Computed values

Crystal & Symmetry & System & Theory & Volume [Å³/atom] & experiment \\
\hline
beta-MoTe$_{2}$ & - & +1% (001) biaxial strain & PBE+D3(BJ) & 24 & unstrained MoTe2 (P63/mmc): volume = 24.96 Å³/atom (diffraction) \\
PbSTeZn & P4/mmm & at 1.5 GPa & r²SCAN & 25 & - \\
Au$_{2}$In$_{6}$Sn & P$\bar{3}$m1 & +1.2% (0001) biaxial strain & r²SCAN & 26 & - \\
Mg$_{2}$O$_{3}$Zn & P$\bar{3}$m1 & -2.4% (0001) biaxial strain & r²SCAN & 9 & - \\
ordered Ge$_{0.5}$Si$_{0.5}$O$_{2}$ & P2$_{1}$/c & uniaxial [001] strain of -1% & GGA-PBE & 9 & - \\
Ga3PAs2 & Cc & - & r²SCAN & 22 & - \\
CuInSe$_{2}$ & R3m & - & PET-OMat-S (machine-learned potential) & 25 & CuInSe2 (I-42d): volume = 24.29 Å³/atom (diffraction) \\
SrZrO$_2$S & P4/mmm, #123 & - & GGA-PBEsol & 18 & - \\
Ag2InGaO4 & P2/m & - & GGA-PBE & 14 & - \\
NaGa4 & I4/mmm & - & GGA-PBEsol & 20 & volume = 20.17 Å³/atom (diffraction) \\
ClNNb & Pmn2$_{1}$ & - & LDA & 17 & - \\
ordered SnS$_{1.75}$Te$_{0.25}$ & R3m & +1% (0001) biaxial strain & SevenNet-l3i5 (machine-learned potential) & 26 & - \\
CuAu-type In$_{0.5}$Ga$_{0.5}$P & - & - & GGA-PBEsol & 23 & - \\
ordered Hf$_{0.25}$Ti$_{0.75}$O$_{2}$ & Cm & at 5 GPa & MACE-MPA-0 (machine-learned potential) & 13 & - \\
NbW & Cmmm & uniaxial [010] strain of +1.5% & GGA-PBE & 17 & - \\
AuFe$_{6}$Pt & P4/mmm & uniaxial [110] strain of +1.5% & GGA-PBEsol & 13 & - \\